Simulation summary

## B20 PtAl, (001) surface plane, 12.2 Å film
WC results
vacuum work function: 4.56 eV

## Ni2In-type MnCoGe, (11-20) surface plane, 4.1 Å film
SevenNet-0 (machine-learned potential) results
surface energy per unit area: 1.45 J m-2

## ZrTiO4 [C2/m], (110) surface, 7.4 Å film
r²SCAN+D3(BJ) results
E_vac − E_CBM: 3.67 eV

## InAlSb2 [R3m], (11-20) surface, 9.1 Å film
PBE results
mean NN distance: 2.732 Å
slab thickness between the outermost nuclei: 7.737 Å
closest atom–atom distance: 2.682 Å

## HfTiGa2As2 [C2], (100) surface, 8.9 Å film
PBEsol results
vacuum work function: 4.29 eV

## Cs3Bi2Br9 perovskite
PBEsol results
mean atomic volume: 38.0 A^3/atom
observed: volume 38.79 Å³/atom (diffraction)

## WSSe [P-3m1, trigonal], freestanding sheet, 3 layers
r²SCAN+D3(BJ) results
effective mass of electrons: 0.58 m0

## Ta6AuSb [Pm-3, cubic]
SevenNet-0 (machine-learned potential) results
remark: doubtful: the cell is unstable against strain in DFT
incompressibility: 218 GPa

## ZrTiN2 [R-3m, rhombohedral], (11-20) surface plane, 7.8 Å film
PBEsol results
remark: doubtful
DOS within ~0.2 eV of E_F: 0.477 states/eV per atom

## HfMoAs2 [Imm2, orthorhombic], (010) surface plane, 7.1 Å film
PBEsol results
mean NN distance: 2.575 Å
slab thickness between the outermost nuclei: 5.799 Å
closest atom–atom distance: 2.469 Å

## face-centered cubic Cu
PBE results
a: 3.633 Å
density: 8.802 g/cm^3
mean NN distance: 2.569 Å
Cu–neighbour distance averaged over the 12 closest atoms: 2.569 Å
observed: a = 3.61 Å (cubic), density 8.93 g/cm³ (cubic, 298 K)

## VMnC [I-4m2], (100) surface, 7.9 Å film
PBEsol results
remark: doubtful
calculated bandgap: 0.00 eV

## orthorhombic Ag3Sn, (100) surface plane, 4.9 Å film
PET-MAD-S 1.6 (machine-learned potential) results
surface energy per unit area: 0.68 J m-2

## TaWN2 [Pmm2], C substituting for N (next to 2 Ta and 4 W), 8.33% C
r²SCAN+rVV10 results
DOS within ~0.4 eV of E_F: 0.339 states/eV per atom

## Mo3S4Te2 [Cm, monoclinic]
PBE+D3(BJ) results
average spacing between neighboring layers: 6.330 Å

## Sr2CrO4Cl [Pbcm, orthorhombic]
PBEsol results
maximum local spin moment: 0.700 Bohr magnetons

## In3Ga2As3Sb2 [R3m, rhombohedral], (11-20) surface plane, 4.4 Å film
PBE results
mean NN distance: 2.582 Å
slab thickness between the outermost nuclei: 3.274 Å
closest atom–atom distance: 2.442 Å

## YSc4N5 [I4/m, tetragonal], (001) surface plane, 6.9 Å film
PBE results
ionization potential (IP): 3.38 eV

## cubic AlF3
HSE06@PBE results
calculated bandgap: 9.97 eV
observed: AlF3 (R-3c): band gap 11.0 eV (approximate value)

## MgCdS2 [P3m1], (11-20) surface, 6.2 Å film
PBE results
E_vac − E_CBM: 3.67 eV

## BN, freestanding sheet
PBEsol results
E_vac − E_CBM: 1.39 eV

## PtGa4 [Ccce, orthorhombic]
optB88-vdW results
remark: doubtful
DOS within ~0.4 eV of E_F: 0.371 states/eV per atom

## beta-Si3N4, (0001) surface plane, 5.8 Å film
BLYP results
ionization potential (IP): 5.82 eV

## TaNbCo6 [P-6m2], neutral Co vacancy (site 2 of 2), 24-atom cell
PBE results
DOS within ~0.4 eV of E_F: 1.101 states/eV per atom